AlNbO₄ (space group F4̄3m), at 4 GPa by DFT-r2SCAN -> volume per atom 23 Å³ per atom
PbB₂S₄ (space group I422) by DFT-r2SCAN -> volume per atom 19 Å³ per atom
Ca₂CuO₃ (space group Immm) by optB88-vdW -> volume per atom 13 Å³ per atom; vs experimental value: volume 12.56 Å³/atom (diffraction)
rock-salt CaO (space group Fm-3m) by MS2 -> volume per atom 14 Å³ per atom; vs experimental value: volume 13.97 Å³/atom (293 K, diffraction)
Y2S3 (space group Fddd) by PET-OMat-S (machine-learned potential) -> volume per atom 26 Å³ per atom; vs experimental value: Y2S3 (P21/m): volume 23.57 Å³/atom (293 K, diffraction)
AgCuMnSiTe₄ (space group I4̄) by DFT-PBEsol -> volume per atom 28 Å³ per atom
Ta₃In (space group P4/mmm) by DFT-r2SCAN -> volume per atom 19 Å³ per atom
WC-type NbN, -2% axial strain in the [112̄0] direction by PET-OMat-S (machine-learned potential) -> volume per atom 11 Å³ per atom; vs experimental value: unstrained NbN (P-6m2): volume 10.44 Å³/atom (diffraction)
SrS₂ (space group I4/mcm), at 1.5 GPa by PBEsol+D3(BJ) -> volume per atom 22 Å³ per atom
TiCo₂P₂ (space group P3̄m1) by AM05 -> volume per atom 13 Å³ per atom
NdHI₂ (space group P6₃/mmc) by rVV10 -> volume per atom 29 Å³ per atom
BaCO₃ (space group R3m) by WC -> volume per atom 15 Å³ per atom; vs experimental value: BaCO3 (Pnma): volume 15.19 Å³/atom (diffraction)
Rb₂ZnGeS₄ (space group I4̄2m) by TM -> volume per atom 24 Å³ per atom
Zr₂TaNb₅S₁₂ (space group P1) by DFT-r2SCAN -> volume per atom 22 Å³ per atom
SiGe (space group R-3m), -0.75% biaxial strain in the (0001) plane by MACE-MPA-0 (machine-learned potential) -> volume per atom 21 Å³ per atom
Co3PtN (space group Pm-3m) by MACE-MPA-0 (machine-learned potential) -> volume per atom 11 Å³ per atom
Lu₂BrClI₄ (space group Pm) by vdW-DF-cx -> volume per atom 34 Å³ per atom
Na₂Pd₃O₄ (space group Immm), -2% axial strain in the [001] direction by BLYP -> volume per atom 13 Å³ per atom
LaYRu₂Ge₂Si₄ (space group Amm2) by HISS -> volume per atom 18 Å³ per atom
Ti₃WAl₂ (space group P4/mmm) by r2SCAN-L -> volume per atom 16 Å³ per atom
TaRh₂ (space group Cmmm) by HSE12 -> volume per atom 15 Å³ per atom
Cd₂SnS₃ (space group Immm) by PET-MAD-S 1.6 (machine-learned potential) -> volume per atom 22 Å³ per atom
TiTe3 (space group P21/m), at 4 GPa by HSE06+D3(BJ) -> volume per atom 23 Å³ per atom
ordered Cd₀.₅Zn₀.₅Se (space group Cm) by r2SCAN+SOC -> volume per atom 26 Å³ per atom
Sr₂ZnAsSb (space group P2₁/m) by DFT-HSE06 -> volume per atom 32 Å³ per atom
Au₂PdSn (space group R3m) by PET-OMAD-S (machine-learned potential) -> volume per atom 19 Å³ per atom
Cu2Ga2GeO6 (space group C2/m), at 9 GPa by DFT-r2SCAN -> volume per atom 11 Å³ per atom
Ba₆In₄AsP₇ (space group P1) by DFT-r2SCAN -> volume per atom 31 Å³ per atom
Hf₂GaC (space group P6₃/mmc) by r2SCAN+SOC -> volume per atom 16 Å³ per atom
MoPt₃ (space group Pmmn), under biaxial strain of +1.6% in the (100) plane by DFT (LDA) -> volume per atom 15 Å³ per atom
ZrAuAgZn (space group Imm2) by DFT-r2SCAN -> volume per atom 18 Å³ per atom
AlGa₃SnSb₂Te (space group Cm) by PET-OMAD-S (machine-learned potential) -> volume per atom 29 Å³ per atom